crystal & space group & system & functional & remark & result & experimental value \\
\hline
Mn$_2$PdBi$_2$ & P3m1 & - & r²SCAN+rVV10 & - & largest atomic moment 4.17 μB; magnetisation 0.46 T; size of the spin polarisation at Fermi level 6 %; lead of parallel spins over the best other order -8 meV per magnetic atom & - \\
Ti$_2$TaO$_6$ & C2/m & - & r²SCAN+U & - & largest atomic moment 0.34 μB; magnetisation 0.00 T; lead of parallel spins over the best other order -2 meV per magnetic atom & - \\
Cs$_2$LiYF$_6$ & Fm$\bar{3}$m & - & G0W0@r²SCAN (with r²SCAN's spin-orbit coupling added) & - & calculated least direct gap by G0W0 with spin-orbit coupling 11.58 eV; calculated excess of the least direct gap over the band gap by G0W0 with spin-orbit coupling 0.00 eV & - \\
Ti$_5$Si$_2$O & C2/m & - & r2SCAN & the magnetic order is undecided & largest atomic moment 0.52 μB; magnetisation 0.09 T; size of the spin polarisation at Fermi level 1 %; lead of parallel spins over the best other order 0.0 meV per magnetic atom & - \\
RbAgMoS$_4$ & I$\bar{4}$ & - & r²SCAN+rVV10 & - & bulk modulus 21 GPa & - \\
CuNi3O4 & C2/m & - & r²SCAN+U & - & bulk modulus 198 GPa & - \\
BaGe2O4 & Cmmm & - & r2SCAN & - & formation energy -1.84 eV per atom & - \\
Ta$_3$N$_4$ & P4/mmm & - & r2SCAN & - & formation energy -1.09 eV per atom & - \\
OsSb2O6 & P-1 & - & r2SCAN & - & formation energy -1.32 eV per atom & - \\
ZrNbMoN$_5$ & P2$_1$ & - & r2SCAN & - & density 5.46 g/cm³; energy above competing phases 59 meV/atom; cohesive energy 6.20 eV/atom & - \\
Mn$_4$W$_2$O$_9$ & Cc & - & r²SCAN+U & - & net magnetic moment 0.53 μB per atom & - \\
Sr$_4$Ti$_4$O$_{11}$ & Amm2 & - & r2SCAN & - & density 4.97 g/cm³; energy above competing phases 35 meV/atom; cohesive energy 6.33 eV/atom; states at Fermi level 0.22 per eV per atom & - \\
Ag4ZnS3 & P1 & - & r²SCAN+rVV10 & - & formation energy -0.27 eV per atom & - \\
YCoSi & P4/nmm & - & r2SCAN & - & bulk modulus 96 GPa & - \\
Nb$_6$BeSn & Pm$\bar{3}$ & - & r2SCAN & - & density 8.16 g/cm³; energy above competing phases 136 meV/atom; cohesive energy 5.73 eV/atom; states at Fermi level 1.28 per eV per atom & - \\
SrRu$_2$Te$_5$ & Pmn2$_1$ & - & r2SCAN & - & density 7.20 g/cm³; energy above competing phases 70 meV/atom; cohesive energy 3.96 eV/atom & - \\
Sr2LaSi & P42/n & - & r2SCAN & - & net magnetic moment 0.00 μB per atom & - \\
InV$_3$O$_8$ & C2/c & - & r²SCAN+U & not an altermagnet & spin polarisation of a current along its best direction 0.00 %; largest altermagnetic splitting 0.00 eV; mean altermagnetic splitting 0.000 eV & - \\
MnGeO$_4$ & P4$_2$/m & - & r2SCAN & - & density 5.73 g/cm³; energy above competing phases 2 meV/atom; cohesive energy 4.99 eV/atom & - \\
Ti$_4$Te$_5$ & P$\bar{1}$ & no spin & r²SCAN+rVV10 & - & density 6.51 g/cm³; cohesive energy 4.39 eV/atom; states at Fermi level 0.968 per eV per atom & - \\
Mn$_3$Si & Pm$\bar{3}$m & (211) surface & r2SCAN & - & work function 4.36 eV & - \\
Cs$_4$Er$_2$InGaBr$_{12}$ & P$\bar{1}$ & - & r²SCAN+rVV10 & - & formation energy -1.84 eV per atom & - \\
Zn$_3$As$_2$ & Cmcm & no spin & r²SCAN+rVV10 & - & formation energy -0.15 eV per atom & Zn3As2 (I41/acd): formation enthalpy -136.4 kJ/mol, or -0.2827 eV/atom (emf of a molten-salt cell) \\
La2Fe3Sn5 & P-1 & - & r2SCAN & - & energy above competing phases 33 meV/atom; states at Fermi level 0.54 per eV per atom & - \\
Lu$_2$MgTaO$_5$N & P2$_1$ & - & r²SCANh & - & formation energy -3.13 eV per atom & - \\
BaCaLaF7 & P21/c & no spin & r²SCAN+U & - & formation energy -4.32 eV per atom & - \\
Be$_6$Al$_2$O$_9$ & P31m & - & HSE06 & - & calculated band gap 8.82 eV & - \\
Be$_6$SiP$_2$S & P$\bar{4}$m2 & - & r²SCAN+rVV10 & - & shear modulus 79 GPa; Young's modulus 186 GPa & - \\
Cd$_5$MnO$_4$(OH)$_7$F$_2$ & P3m1 & (11$\bar{2}$2) surface, no spin & r²SCAN+rVV10 & - & surface energy 0.43 J/m² & - \\
CaAl$_2$SiC$_3$ & Pnma & - & diffusion Monte Carlo on cohesion (with LDA's fixed nodes) & - & cohesive energy by diffusion Monte Carlo 5.36 eV per atom & - \\
BaMnF$_4$ & Cmc2$_1$ & - & r²SCAN+U & - & net magnetic moment 0.00 μB per atom & - \\
Ti$_3$Ru$_2$Ir$_3$Si$_2$O$_{20}$ & Cmmm & - & r²SCAN+U & - & shear modulus 130 GPa; Young's modulus 338 GPa & - \\